First-principles data

formula	space group	system	theory	atomic volume [Å³/atom]	lab value
LaLuO3	P3m1, #156	(0001) biaxial strain, ε = +1%	WC	14.4	-
AgGeLa3S7	P63, #173	(0001) biaxial strain, ε = +2%	SevenNet-0+D3(BJ) (machine-learned potential)	23.0	-
WC-type NNb	-	at 9 GPa	DFT (PBEsol)	10.4	NNb (P-6m2) at ambient pressure: volume 10.44 Å³/atom (diffraction)
Ge3O8Ti	C2/m, #12	-	DFT (PBE)	10.0	-
Ba2O9SrTi3	P-3m1, #164	-	r2SCAN+rVV10	12.4	-
AgAsHgTe3	Cc, #9	-	DFT (PBEsol)	27.8	-
SnBi2Se2S	Imm2	+0.5% uniaxial strain along [010]	DFT (PBE)	27.5	-
AlCInO	P63mc, #186	-	DFT (PBE)	12.6	-
ordered Cd0.25Mg0.75Se	Amm2, #38	-	DFT (PBEsol)	27.9	-
fluorite-type Al2Pt	Fm-3m, #225	-	PET-OMAD-S (machine-learned potential)	17.1	volume 17.20 Å³/atom (diffraction)
Ba2O6SnTa	P4/mmm, #123	(001) biaxial strain, ε = +3.6%	SevenNet-l3i5 (machine-learned potential)	15.6	-
In2GaAlSe6	R3	-	r2SCAN meta-GGA	23.4	-
InGaSe3	R32	-	MACE-MPA-0 (machine-learned potential)	24.3	-
Al4AsGa2PSb4	P3m1, #156	(0001) biaxial strain, ε = -2.4%	DFT (PBE)	26.4	-
AlGa3InSb5	Imm2, #44	-	DFT (PBE)	31.3	-
ordered In0.25Ga0.75N	P-4m2, #115	(001) biaxial strain, ε = +1.2%	DFT (PBEsol)	12.4	-